{"compound": "LaNbO4", "space_group": "I41/amd", "lab value": "LaNbO4 (monoclinic fergusonite, C2/c): band gap 4.35 eV (powder, UV-vis diffuse reflectance)", "method": "evGW0", "calculated bandgap [eV]": 6.82}
{"compound": "W2Se3S", "space_group": "P6_3/mmc, no. 194", "method": "r2SCAN", "calculated bandgap [eV]": 1.29}
{"compound": "Sr3Sc4O9", "space_group": "R3", "system": "neutral O vacancy, O-rich", "method": "r2SCAN", "E_f [eV]": 6.60}
{"compound": "Mn3Ge2O10", "space_group": "C2/m, no. 12", "method": "r2SCAN", "calculated bandgap [eV]": 1.93}
{"compound": "FeVO4 (iron vanadate)", "space_group": "P-43m, no. 215", "system": "ion: H, by: interstitial, directions: 3", "method": "a learned potential (on structures that it relaxed and DFT didn't)", "3D migration barrier of interstitial H (machine-learning potential) [eV]": 0.14}
{"compound": "Ti4Sn2O9", "space_group": "P321, no. 150", "method": "r2SCAN", "remark": "the magnetic order is undecided", "largest local moment [μB]": 0.08, "saturation magnetization [T]": 0.00, "absolute DOS spin polarization at EF [%]": 44, "energy advantage of parallel spin alignment over the best alternative arrangement [meV per magnetic atom]": 0.0}
{"compound": "Mo3Ge2Si4", "space_group": "Fmmm, no. 69", "method": "r2SCAN", "ΔHf [eV per atom]": -0.32}
{"compound": "Ba8Sr7Ca8EuMo8O48", "space_group": "P1", "method": "HSEsol", "density [g/cm3]": 5.58, "energy above the lowest-energy combination of other phases [meV per atom]": 9}
{"compound": "La2Pt", "space_group": "Pnma, no. 62", "method": "r2SCAN", "largest local moment [μB]": 0.04, "saturation magnetization [T]": 0.03, "absolute DOS spin polarization at EF [%]": 2}
{"compound": "Y7Sc4VN12", "space_group": "Cm, no. 8", "method": "r2SCANh", "ΔHf [eV per atom]": -1.91}
{"compound": "Zr3InN", "space_group": "Cmcm, no. 63", "method": "r2SCAN+rVV10", "net magnetization [μ_B/atom]": 0.00}
{"compound": "NaTiBi", "space_group": "I4/mmm, no. 139", "method": "r2SCAN+rVV10", "V/N [A^3/atom]": 25.4}
{"compound": "Li2CuAs", "space_group": "P6_3/mmc, no. 194", "method": "rev-vdW-DF2", "V/N [A^3/atom]": 14.9}
{"compound": "In2Ge2S5", "space_group": "P-3m1, no. 164", "method": "r2SCAN+rVV10", "incompressibility [GPa]": 46}
{"compound": "KNa13Ra7Ba14Hg7As14S14", "space_group": "P3, no. 143", "method": "r2SCAN", "density [g/cm3]": 4.92, "energy above the lowest-energy combination of other phases [meV per atom]": 37}
{"compound": "NaBa2Sc2Os6Si6", "space_group": "I4/mmm, no. 139", "method": "r2SCAN", "density [g/cm3]": 7.78, "cohesive energy per atom [eV per atom]": 5.85, "density of states at the Fermi energy [per eV per atom]": 0.431}